Calculated properties

As3 Sc3 Sr1 [P2₁/m] by r2SCAN → formation energy per atom -1.29 eV atom⁻¹
Fe1 Hf1 S5 Zr1 [P4/nmm] by r2SCAN+rVV10 → formation energy per atom -1.18 eV atom⁻¹
Cr1 O32 Pt8 S7 [P4̄] by r2SCAN → formation energy per atom -1.02 eV atom⁻¹
In2 Si2 Sn3 [Cmc2₁] by r2SCAN → formation energy per atom 0.17 eV atom⁻¹
Ca1 Fe1 O4 Ru1 [Pnma] by r2SCAN+U → formation energy per atom -1.94 eV atom⁻¹
F2 Mg1 Mn2 Na2 P2 [I4/mmm] by r2SCAN → formation energy per atom -1.75 eV atom⁻¹
Bi4 Po1 Se1 Te4 [R3m] by rev-vdW-DF2 → formation energy per atom -0.24 eV atom⁻¹
B2 C1 O1 [Pm] by r2SCAN → formation energy per atom -0.99 eV atom⁻¹
Hf1 Pt1 Se6 Te1 [P2/m] by r2SCAN+rVV10 → formation energy per atom -0.62 eV atom⁻¹
Mg2Cr5C3 [Pm] by r2SCAN → formation energy per atom 0.08 eV atom⁻¹
Ru1 Sb1 Te4 [P2/m] by r2SCAN+rVV10 → formation energy per atom -0.21 eV atom⁻¹
perovskite calcium manganese oxide [Pnma] by r2SCAN → formation energy per atom -2.62 eV atom⁻¹; vs measured: formation enthalpy -1238 kJ/mol (powder)